Simulation summary

GGA-PBEsol run on InZnSiN3 (Cc, monoclinic), biaxially strained by +1.2% in the (001) plane finished: hole mass (harmonic mean over directions) = 0.812 m_e, energy relative to the unstrained cell = 3.589 meV/atom, mean in-plane stress, positive in tension = 4.125 GPa
HSE06 hybrid DFT run on Sc2YAlO6 (R3) finished: theoretical smallest direct gap = 6.558 eV
GGA-PBEsol run on Ag2CdPb (Fm-3m, cubic) (remark: without LO-TO splitting) finished: highest zone-center phonon = 99 cm-1
r2SCAN meta-GGA run on HgTe (mercury(II) telluride) (P6_3/mmc, hexagonal) (remark: doubtful) finished: density of states within about 0.2 eV of the Fermi level = 0.149 states/eV per atom
PET-OMAD-S (machine-learned potential) run on TaAl (Cmmm, orthorhombic) (remark: doubtful: it relaxed to a cell whose proportions differ from the given one's by over 8%) finished: volume = 16 Å³/atom
revPBE+D3(BJ) run on ε-Ag3Sn (Pmmn), +1.5% uniaxial strain along [100] finished: density of states within about 0.2 eV of the Fermi level = 0.281 states/eV per atom
MACE-MPA-0 (machine-learned potential) run on TiTaB2 (R-3m) finished: bulk modulus = 238 GPa
GGA-PBEsol run on CoPt2Ni3Si6 (P4mm, tetragonal), biaxially strained by +1% in the (001) plane finished: density of states within about 0.4 eV of the Fermi level = 0.300 states/eV per atom, energy relative to the unstrained cell = 2.479 meV/atom, mean in-plane stress, positive in tension = 3.245 GPa
GGA-PBEsol run on LiCuAl2 (P-3m1, trigonal) finished: lowest optical phonon at the zone centre (negative if imaginary) = 164.2 cm⁻¹
PBE+D3(BJ) run on ZrSSe (P-6m2, hexagonal), constrained to the WSSe lattice finished: theoretical band gap = 0.0 eV [measured: unstrained ZrSSe (alloy, P-3m1): band gap = 1.32 eV (optical absorption)]
GGA-PBEsol run on YLuRu6C4 (P6/mmm, hexagonal), biaxially strained by +1.5% in the (0001) plane finished: volume = 12 Å³/atom
GGA-PBE run on LiBe2SiGe (P4/nmm, tetragonal) finished: volume = 14 Å³/atom